DFT results

PET-OMat-S (machine-learned potential) gives Co$_6$Ge$_4$Si$_2$Zr (P$\bar{6}$m2) a shear modulus (Hill average) of 101.2 GPa, a Young's modulus (Hill average) of 255.2 GPa, an elastic constant C11 of 300.0 GPa, an elastic constant C12 of 96.38 GPa, an elastic constant C13 of 96.19 GPa and an elastic constant C33 of 447.2 GPa.
EAM (force field) gives Pt2AgCu5 (Cmmm) (-1.5% biaxial strain in the (010) plane) a volume of 12.6 Å³/atom.
WC predicts that Ge2Ga2Se5 (P-3m1) has a density of states within about 0.2 eV of the Fermi level of 0.185 states/eV per atom.
GGA-PBEsol predicts that CsNiI3 (P63/mmc) has a hole mass (harmonic mean over directions) of 2.181 m_e and a largest spin moment on one atom of 1.171 μB.
vdW-DF-C09 gives Co3Pt2Cu3Al8 (Pmm2) (+1.2% biaxial strain in the (001) plane) a calculated band gap of 0.00 eV.
rigid-ion Morse (force field) gives Fe$_4$MgNiO$_8$ (F$\bar{4}$3m) a lowest optical phonon at the zone centre (negative if imaginary) of 144.6 cm⁻¹.
GGA-PBE gives CoSi$_2$Zr (Pmn2$_1$) a volume of 14.3 Å³/atom.
SevenNet-l3i5 (machine-learned potential) predicts that B$_5$CZr$_6$ (C2/m) has an energy of formation of -0.47 eV/atom.
SevenNet-0+D3(BJ) (machine-learned potential) predicts that ordered MoSe$_{1.75}$Te$_{0.25}$ (Pm) (+3% (001) biaxial strain) has an energy relative to the unstrained cell of 21.79 meV/atom and a mean in-plane stress, positive in tension of 5.439 GPa.
PBE+U predicts that SrV7O12 (R-3) has a net moment of 0.65 μB/atom.
PBE+D3(BJ)+SOC predicts that Au$_3$Li (I4/mmm) has a density of states within about 0.2 eV of the Fermi level of 0.244 states/eV per atom and a mean Fermi velocity of 10.33 10⁵ m/s.
PET-OMAD-S (machine-learned potential) predicts that As$_2$HfMg (R$\bar{3}$m) (remark: without LO-TO splitting) has a top optical phonon of 224 cm-1.
r²SCAN predicts that InN$_3$ScY (P3m1) (-1.5% (0001) biaxial strain) has a mean electronic relative permittivity of 8.219.
In the lab, Fe (Im-3m) shows a volume of 11.64 Å³/atom (10 K, diffraction). GGA-PBE gives bcc Fe (Im-3m) a volume of 11.4 Å³/atom.
GGA-PBE gives ordered Mg$_{0.5}$Zn$_{0.5}$ (P$\bar{6}$m2) a density of states within about 0.2 eV of the Fermi level of 0.317 states/eV per atom, a mean Fermi velocity of 11.14 10⁵ m/s and an energy relative to the P63/mmc structure of 63.22 meV/atom.
GGA-PBEsol predicts that Al$_6$CoPt$_3$ (P3m1) (+0.8% (0001) biaxial strain) has a density of states within about 0.2 eV of the Fermi level of 0.326 states/eV per atom, an energy relative to the unstrained cell of 1.798 meV/atom and a mean in-plane stress, positive in tension of 2.281 GPa.
r²SCAN gives ordered ScGe$_{0.5}$Si$_{0.5}$ (Amm2) (+1% (001) biaxial strain) a density of states within about 0.2 eV of the Fermi level of 0.466 states/eV per atom and a mean Fermi velocity of 4.762 10⁵ m/s.
GGA-PBEsol predicts that Co$_8$MoTa$_2$Ti (P3m1) has a volume of 11.9 Å³/atom.
SevenNet-0 (machine-learned potential) gives Ge3Si (R3m) an energy of formation of -0.01 eV/atom.
As measured, GeO2 (P42/mnm) has a volume of 9.26 Å³/atom (diffraction). MACE-MPA-0 (machine-learned potential) gives GeO$_2$ (P4$_1$2$_1$2) a volume of 16.1 Å³/atom.
GGA-PBE predicts that ordered Ga$_{0.5}$Al$_{0.5}$ (R$\bar{3}$m) has an energy of formation of 0.04 eV/atom.
GGA-PBE gives MnO$_4$Si (Cmmm) (remark: not the ground state; without LO-TO splitting) a top optical phonon of 829 cm-1.
r²SCAN predicts that orthorhombic Ca$_2$Ge ((001)-plane biaxial strain: -1.5%, cell clamped out of plane) has an energy relative to the unstrained cell of 3.998 meV/atom and a mean in-plane stress, positive in tension of -1.406 GPa.
MACE-MPA-0 (machine-learned potential) gives Mg2TiSiO6 (R3) (+2% uniaxial strain along [0001]) a volume of 9.9 Å³/atom.
DFT-LDA predicts that PbCNi3 (Pm-3m) has a bulk modulus of 214 GPa.
DFT-LDA gives AgNi (P4/mmm) a net moment of 0.11 μB/atom.
GGA-PBEsol gives CsGeFI2 (P4/mmm) an energy of formation of -1.42 eV/atom.
PET-MAD-S 1.6 (machine-learned potential) gives Ag$_2$CdTl (Pmm2) (-2% [100] uniaxial strain) an energy relative to the unstrained cell of 1.113 meV/atom and a uniaxial stress, positive in tension of -0.908 GPa.
GGA-PBEsol predicts that PdPtTe$_2$ (P$\bar{3}$m1) (under 1 GPa pressure) has a volume of 21.3 Å³/atom.
r²SCAN predicts that a 2D form of MoPtSe$_3$Te (remark: doubtful) has an electron affinity of 5.30 eV.
r²SCAN gives ordered Sn$_{0.4375}$Ge$_{0.125}$Si$_{0.4375}$ (P3m1) (under 2 GPa pressure) a change in volume of -3.036 %.
MACE-MPA-0 (machine-learned potential) gives CsCl-type AlPd (-1% (110) biaxial strain) a volume of 14.2 Å³/atom.